Computed values

Crystal  Symmetry  Case  Functional  Volume [Å³/atom]  expt.
NbVO$_4$  P2$_1$  +1% uniaxial strain along [100]  PBEsol  11  -
InSc3O6  Cm  +3.6% biaxial strain in the (010) plane  PBE  13  -
SnSi5C4Ge2  P3m1  -  PET-OMAD-S (machine-learned potential)  14  -
Zr$_2$SiGe  Immm  -  r2SCAN  19  -
Nb$_3$Ta$_2$C$_5$  Immm  -1.5% uniaxial strain along [100]  PET-OMAD-S (machine-learned potential)  11  -
TiZr$_2$HfSi$_4$  Pm  +2% biaxial strain in the (001) plane  vdW-DF2  18  -
ScSbSeTe$_2$  R3m  -  PBE+D3(BJ)  28  -
ZnGaPS  R3m  -  LDA  19  -
HfO$_2$  Pbca  +0.8% biaxial strain in the (001) plane  PBE  12  unstrained HfO2 (Pbca): volume = 11.04 Å³/atom (diffraction)
Ni$_4$Si$_3$Ge  Pm  -2.4% biaxial strain in the (010) plane  PBEsol  12  -
HgTe  F$\bar{4}$3m  -  PBE+D3  36  volume = 33.50 Å³/atom (diffraction)
AgCs$_2$SbBr$_6$ double perovskite  Fm$\bar{3}$m  -2% biaxial strain in the (001) plane  r2SCAN  35  -
MoWN$_2$  Imm2  +1.2% uniaxial strain along [010]  PBE  10  -
In$_4$Se$_3$S  P3m1  P3m1 order with 17% unlike pairs  PBE+D3(BJ)  28  -
Bi$_2$Sb$_2$S$_3$Te$_3$  R3m  -  LDA  28  -
TiZrHfGeO$_8$  I$\bar{4}$  -  PET-MAD-S 1.6 (machine-learned potential)  11  -